| crystal | space group | system | method | remark | result | experiment |
|---|---|---|---|---|---|---|
| hcp indium | - | point defect Cd_In, Cd doping level: 2.78% | r2SCAN | - | mean density of states in a window of roughly ±0.4 eV centred on E_F 0.464 states/eV per atom | - |
| InGa3N4 | Pm | Si substituting for Ga (site 3 of 3), 8.33% Si | PBEsol | - | lattice parameter a 5.338 Å; lattice constant b 3.249 Å; c lattice constant 5.669 Å; average bond length at the dopant site (4 nearest neighbors) 1.794 Å; relative variation of the volume per atom -0.306 % | - |
| In2Al3P4As | R3m | - | PBEsol | - | computed smallest valence-to-conduction band gap at the same k-point 1.570 eV | - |
| FeB | Pnma | (001) surface, 7.9 Å film | PBEsol | - | mean density of states in a window of roughly ±0.2 eV centred on E_F 0.661 states/eV per atom; spin polarization near the Fermi level -47.05 %; maximum site-projected spin moment 1.800 Bohr magnetons | - |
| GeSn2N4 | Pm | point defect C_N (site 8 of 8), 1/16 substitution | LDA | - | total spin moment m_s of the cell 1 Bohr magnetons; maximum site-projected spin moment 0.747 Bohr magnetons | - |
| SrMgAlTaO6 | F-43m | - | PBE | - | average high-frequency dielectric constant 4.435 | - |
| Ca2Y2CAs2 | P-6m2 | point defect N_C, 1/4 substitution | r2SCAN | doubtful: the average over energy may be far from the value at the Fermi level itself, and can even change the other way | mean density of states in a window of roughly ±0.4 eV centred on E_F 0.154 states/eV per atom | - |
| Ta3Nb2VN6 (tantalum niobium vanadium nitride) | P-6 | - | vdW-DF-cx | doubtful: it includes the strain energy of another functional's geometry | TaNbN2–TaVN2 mixing energy (P-6 endmembers as reference) 10.44 meV per atom | - |
| fcc elemental silver | - | - | r2SCAN | - | average volume per atom 17.3 Å3/atom | volume 17.05 Å³/atom (293 K, diffraction) |
| PtCuAl4 intermetallic | R-3m | (11-20) face, 4.1 Å slab | PBEsol | - | WF 4.58 eV | - |
| CrPAs | C2/m | neutral P-on-As antisite, 36-atom cell | r2SCAN | - | mean density of states in a window of roughly ±0.4 eV centred on E_F 0.294 states/eV per atom | - |
| rock-salt silver(I) chloride | - | neutral point defect V_Cl, 32-atom simulation cell | PBE | - | average outward movement of the atoms coordinating the defect site -0.736 Å; maximum atomic displacement in the host lattice 0.784 Å | - |